Calculated properties

Within LDA, MnVC<sub>2</sub> (space group P-6m2) (-3% [0001] uniaxial strain) is found to have a calculated band-gap energy of 0.00 eV.
Within PBE, ZrN (zirconium mononitride) (space group P6<sub>3</sub>/mmc) ((10-10)-plane biaxial strain: +2.25%) (remark: doubtful) is found to have a Fermi velocity averaged over the Fermi surface of 4.476 10⁵ m/s.
ordered Al<sub>0.5</sub>Ga<sub>0.5</sub>F<sub>3</sub> (space group R-3) ((0001)-plane biaxial strain: +2.25%) was studied in PBE, where its static dielectric constant ε<sub>0</sub> equals 5.8.
Zn<sub>6</sub>S<sub>3</sub>SeTe<sub>2</sub> (space group P3m1) ((0001)-plane biaxial strain: +0.8%) was studied in PBEsol, where its CBM effective mass equals 0.12 m_0.
Within PBEsol, calcite-type zinc(II) carbonate (+0.5% [1-100] uniaxial strain) is found to have a volume per atom of 9.3 Å3/atom. When unstrained ZnCO3 (R-3c) is measured, the volume is 9.39 Å³/atom (diffraction).
Within r2SCAN, an ultrathin sheet of PtSe<sub>2</sub> (platinum(IV) selenide) is found to have a calculated lowest direct bandgap of 1.807 eV.
ordered Ba<sub>0.5</sub>Sr<sub>0.5</sub>HfO<sub>3</sub> (space group P4/mmm) ((100)-plane biaxial strain: -1%) was studied in PBEsol, where its unit-cell parameter c equals 8.167 angstrom, its density equals 8.145 g/cm³, its average nearest-neighbor distance equals 2.210 angstrom, its min. Hf–1NN distance equals 2.016 angstrom, its longest Hf–X distance (X = first-shell neighbor) equals 2.072 angstrom and its lattice strain perpendicular to the (100) planes equals 0.470 %.
ordered WNbS<sub>1.5</sub>Se<sub>2.5</sub> (space group Pm) was studied in GFN1-xTB (tight binding), where its volume per atom equals 17.5 Å3/atom.
Within SevenNet-l3i5 (machine-learned potential), HfWO<sub>5</sub> (space group I4mm) (remark: without LO-TO splitting) is found to have a highest-frequency Γ mode without LO–TO splitting of 975 cm-1.
Within PBEsol, Li2AuGe (space group F-43m) (at 4.5 GPa) is found to have a volume per atom of 13.7 Å3/atom. Experimentally, Li2AuGe (F-43m) at ambient pressure has a volume of 14.68 Å³/atom (diffraction).
ZnGeN2 (space group R3m) was studied in PBEsol, where its bulk modulus B<sub>0</sub> equals 166 GPa.
Within PBE, V<sub>5</sub>Si<sub>2</sub>C (space group I4/mcm) is found to have an a-axis length of 9.175 angstrom and a unit-cell parameter c of 4.527 angstrom.
Within PBE+SOC, ordered Ta<sub>0.5</sub>Nb<sub>0.5</sub> (space group Cmmm) is found to have an average DOS within approximately ±0.2 eV of the Fermi level of 1.454 states/eV per atom and a Fermi velocity averaged over the Fermi surface of 5.069 10⁵ m/s.
ordered Cd<sub>0.75</sub>Zn<sub>0.25</sub>S<sub>0.75</sub>Se<sub>0.25</sub> (space group Pm) (+2.25% [010] uniaxial strain) was studied in LDA, where its hole eff. mass (directional harmonic avg.) equals 0.337 m_0, its energy difference ΔE with respect to the unstrained lattice equals 1.825 meV atom⁻¹ and its stress along the uniaxial loading direction (positive for tension) equals 1.116 GPa.
NbW<sub>3</sub>Se<sub>8</sub> (space group Imm2) (at 4 GPa) was studied in PBE+D3(BJ) (remark: doubtful), where its average DOS within approximately ±0.4 eV of the Fermi level equals 0.261 states/eV per atom.
MnMoP2 (space group P-3m1) was studied in PET-OMat-S (machine-learned potential), where its polycrystalline shear modulus in the Voigt-Reuss-Hill approximation equals 105.5 GPa, its aggregate Young's modulus Y (VRH) equals 260.7 GPa, its stiffness matrix element C11 equals 218.7 GPa, its stiffness matrix element C12 equals 83.47 GPa, its stiffness matrix element C13 equals 157.5 GPa and its stiffness matrix element C33 equals 370.8 GPa.
Within vdW-DF, CoNiSn (space group P3m1) is found to have an average DOS within approximately ±0.2 eV of the Fermi level of 0.861 states/eV per atom, a degree of spin polarisation around E<sub>F</sub> of -23.62 % and a highest spin magnetic moment among all atomic sites of 0.646 Bohr magnetons.
Within PBEsol, BaLaSi<sub>4</sub> (space group P2/m) is found to have an E<sub>f</sub> of -0.51 eV/atom.
Within PBE, Ti<sub>2</sub>HfCN<sub>2</sub> (space group I4/mmm) is found to have an E<sub>f</sub> of -1.44 eV/atom.
PbGe<sub>2</sub>C (space group R3m) ((11-20)-plane biaxial strain: +0.8%) was studied in PBEsol, where its average DOS within approximately ±0.2 eV of the Fermi level equals 0.123 states/eV per atom, its energy difference ΔE with respect to the unstrained lattice equals 1.182 meV atom⁻¹ and its mean in-plane stress σ<sub>∥</sub> (positive = tensile) equals 1.202 GPa.
Within HSE06, an ultrathin sheet of MoS<sub>2</sub> (molybdenum(IV) sulfide) is found to have an E<sub>vac</sub> − E<sub>VBM</sub> of 6.34 eV.
Within PBE, Ta2W3C2N3 (space group P3m1) (+0.5% biaxial strain in the (0001) plane) is found to have an average DOS within approximately ±0.2 eV of the Fermi level of 0.172 states/eV per atom, an energy difference ΔE with respect to the unstrained lattice of 1.310 meV atom⁻¹ and a mean in-plane stress σ<sub>∥</sub> (positive = tensile) of 3.990 GPa.
InVO<sub>4</sub> (indium orthovanadate) (space group I4<sub>1</sub>/a) (+1.5% [110] uniaxial strain) was studied in MACE-MPA-0 (machine-learned potential), where its energy difference ΔE with respect to the unstrained lattice equals 0.417 meV atom⁻¹ and its stress along the uniaxial loading direction (positive for tension) equals 0.837 GPa.
Within SevenNet-l3i5 (machine-learned potential), MnCu7Bi4 (space group Amm2) (remark: doubtful: it relaxed to a cell whose proportions differ from the given one's by over 8%; without LO-TO splitting) is found to have a highest-frequency Γ mode without LO–TO splitting of 199 cm-1.
Within PET-MAD-S 1.6 (machine-learned potential), ThPt<sub>2</sub>Si<sub>2</sub> (space group I4/mmm) ((100)-plane biaxial strain: -1.2%) is found to have an energy difference ΔE with respect to the unstrained lattice of 4.371 meV atom⁻¹ and a mean in-plane stress σ<sub>∥</sub> (positive = tensile) of -3.316 GPa.
Within CHGNet 0.3.0 (machine-learned potential), InGaAlN<sub>3</sub> (space group Cmc2<sub>1</sub>) ((010)-plane biaxial strain: +0.5%) is found to have a volume per atom of 12.7 Å3/atom.
Within LDA, pyrite-type CdSe<sub>2</sub> is found to have a volume per atom of 23.1 Å3/atom.
Li<sub>2</sub>BiVO<sub>6</sub> (space group R3) (in the Li<sub>2</sub>BiNbO<sub>6</sub> lattice) was studied in PBE0, where its calculated band-gap energy equals 2.90 eV.
ThPb (space group Pm-3m) was studied in r2SCAN, where its calculated band-gap energy equals 0.00 eV.
Within PBE, TiCrNi<sub>2</sub>C<sub>2</sub> (space group P-62m) is found to have a volume per atom of 9.4 Å3/atom.
Within LDA, TiV<sub>4</sub>Si<sub>3</sub> (space group I4/mcm) is found to have a volume per atom of 12.7 Å3/atom.
ordered Sc<sub>0.25</sub>Ga<sub>0.25</sub>Al<sub>0.5</sub>N (space group P-42m) (sheared by +1.5% between the [001] and [100] axes) was studied in LDA (remark: doubtful), where its hole eff. mass (directional harmonic avg.) equals 2.408 m_0.